Simulation summary

We ran PET-MAD-S 1.6 (machine-learned potential) on NiSi2 (Fm-3m) and found that its volume is 13 Å³ per atom. When it is measured, the volume is 13.17 Å³/atom (diffraction). When CoWP (Pnma) is calculated with DFT (PBEsol), the volume is 12 Å³ per atom. We ran DFT (PBEsol) on the (001) surface plane of θ-aluminum oxide (C2/m) (16.4 Å film) and found that its surface energy σ is 1.7 J/m^2. Measurements on Al2O3 (phase not stated) find a mean surface energy of 0.905 J/m² (polycrystal). We ran MACE-MPA-0 (machine-learned potential) on Co3Pt2Cu3 (P-4m2) and found that its stiffness matrix element C44 is 100.3 GPa. We ran DFT (PBE) on the (11-20) surface plane of ZnSiN2 (zinc silicon nitride) (P3m1) (10.7 Å film) and found that its average nearest-neighbor distance ⟨dNN⟩ is 1.775 Å, its geometric slab thickness excluding atomic radii is 9.872 Å and its minimum nearest-neighbour distance is 1.642 Å. We ran DFT (r2SCAN) on antiferrodistortive STO and found that its formation energy per atom is -3.5 eV/atom. As measured, SrTiO3 (Pm-3m) has a formation enthalpy of -1672.4 kJ/mol, or -3.4666 eV/atom (298 K). We ran DFT (r2SCAN) on a neutral Ge vacancy (site 2 of 7) in SnGe7Si4 (P3m1) (36-atom cell) and found that its calculated highest occupied to lowest unoccupied eigenvalue gap is 0.000 eV. We ran DFT (LDA) on WSiGe (Pmmn) and found that its electronic density of states near the Fermi level (within about 0.4 eV) is 0.220 states/eV per atom. We ran r²SCAN+rVV10 on Lu3GaO6 (R-3) and found that its calculated width of the largest electronic gap close to EF is 4.413 eV and its calculated highest occupied to lowest unoccupied eigenvalue gap is 4.413 eV. We ran PBE+D3(BJ) on Bi4S5Te (C2/m) and found that its volume is 27 Å³ per atom. When a sheet of HfSeTe (P3m1) (1 layer) is calculated with DFT (LDA), the electronic density of states near the Fermi level (within about 0.2 eV) is 0.242 states/eV per atom. We ran DFT (PBEsol) on PtPdSe2S2 (P21/c) and found that its cell length a is 5.676 Å, its cell parameter along the b axis is 7.939 Å, its cell parameter along the c axis is 5.543 Å, its volumetric mass density is 6.961 g/cm^3, its average nearest-neighbor distance ⟨dNN⟩ is 2.286 Å and its lattice angle β of the conventional cell is 90.66 deg. We ran DFT (PBEsol) on the (010) surface plane of CoNiAl5 (Cm) (5.6 Å film) and found that its electron work function is 4.4 eV. We ran hybrid DFT (HSE06) on a Zr-for-Sn substitution (Zr(Sn)) (site 3 of 3) in Sn3TiS4Se4 (P3m1) (1 in 12) and found that its calculated width of the largest electronic gap close to EF is 0.740 eV and its calculated highest occupied to lowest unoccupied eigenvalue gap is 0.740 eV. We ran HSE03 on a neutral vacancy on the Zn sublattice (V(Zn)) in a sheet of ZnGeCl6 (32-atom cell) and found that its E_vac − E_VBM is 8.2 eV. When the (100) surface plane of TlInBi2 (Pmma) (9.7 Å film) is calculated with revPBE (remark: doubtful: it includes the strain energy of another functional's geometry), the surface energy σ is 0.2 J/m^2. When a neutral vacancy on the Mo sublattice (V(Mo)) in Mo6PtAl (Pm-3) (32-atom cell) is calculated with DFT (PBEsol), the electronic density of states near the Fermi level (within about 0.4 eV) is 0.759 states/eV per atom. We ran DFT (r2SCAN) on the (11-20) surface plane of Ti4Al2CN (P-3m1) (6.1 Å film) and found that its electronic density of states near the Fermi level (within about 0.2 eV) is 0.585 states/eV per atom. We ran DFT (r2SCAN) on a neutral O vacancy (site 2 of 4) in Hf2SnSiO8 (Cmm2) (24-atom cell, from the pure elements) and found that its ΔEf is 5.2 eV. When a neutral vacancy on the O sublattice (V(O)) (next to 2 Ir and 1 W) in WIrO4 (Cmmm) (24-atom cell) is calculated with DFT (PBEsol), the mean radial displacement of the defect's first coordination shell (positive outward) is -0.374 Å and the maximum atomic displacement in the host lattice is 0.588 Å. We ran DFT (PBE) on the (100) surface plane of PtNi3Al4 (Cmmm) (14.6 Å film) and found that its electronic density of states near the Fermi level (within about 0.2 eV) is 0.438 states/eV per atom. We ran DFT (PBE) on the (100) surface of TiIrO4 (Cmmm) (9.6 Å film) and found that its surface energy σ is 1.3 J/m^2. We ran DFT (PBE) on Pb2HfTiO6 (I4mm) and found that its volumetric mass density is 8.936 g/cm^3, its average nearest-neighbor distance ⟨dNN⟩ is 2.068 Å, its cell length a is 5.709 Å, its cell parameter along the c axis is 8.401 Å, its mean shortest distance from Ti to any other atom is 1.834 Å and its mean shortest distance from Hf to any other atom is 1.948 Å. We ran DFT (r2SCAN) on the (001) surface plane of MgHg2 (C2/m) (13.5 Å film) (remark: doubtful: the cells may differ in a second way, such as a distortion that only some of them made, so their differences needn't come from the stated change) and found that its electron work function is 4.0 eV. When the (100) surface plane of α-tungsten(VI) oxide (P4/ncc) (10.5 Å film) is calculated with DFT (r2SCAN), the E_vac − E_CBM is 7.2 eV. When WO3 (P21/c) is measured, the electron affinity is 6.4 eV. When a two-dimensional crystal of CdI2-type platinum diselenide (1 layer) is calculated with DFT (LDA), the E_vac − E_VBM is 5.9 eV. When the (001) surface plane of trirutile lithium hexafluorotitanate (18.1 Å film) is calculated with r²SCAN+D3(BJ)-ATM, the E_vac − E_VBM is 8.8 eV. When neutral interstitial Te (Te(i)) in TeSe5 (P1) (30-atom cell) is calculated with PBE0 (remark: doubtful), the calculated width of the largest electronic gap close to EF is 1.815 eV and the calculated highest occupied to lowest unoccupied eigenvalue gap is 1.815 eV. We ran DFT (PBE) on Sc2InGaAl4O12 (P1) (remark: doubtful: it includes the strain energy of another functional's geometry) and found that its alloy formation enthalpy from the Cm parent compounds ScGaAl2O6 and ScInAl2O6 is 1.145 meV per atom. We ran DFT (r2SCAN) on YTiGe (P4/nmm) and found that its electronic density of states near the Fermi level (within about 0.4 eV) is 0.913 states/eV per atom. We ran SevenNet-0+D3(BJ) (machine-learned potential) on Tl3Al3Se5Te (Cm) and found that its formation energy per atom is -0.4 eV/atom. We ran RPBE on the (010) surface of Na3ScCl6 (P21/c) (7.2 Å film) and found that its E_vac − E_CBM is 3.1 eV.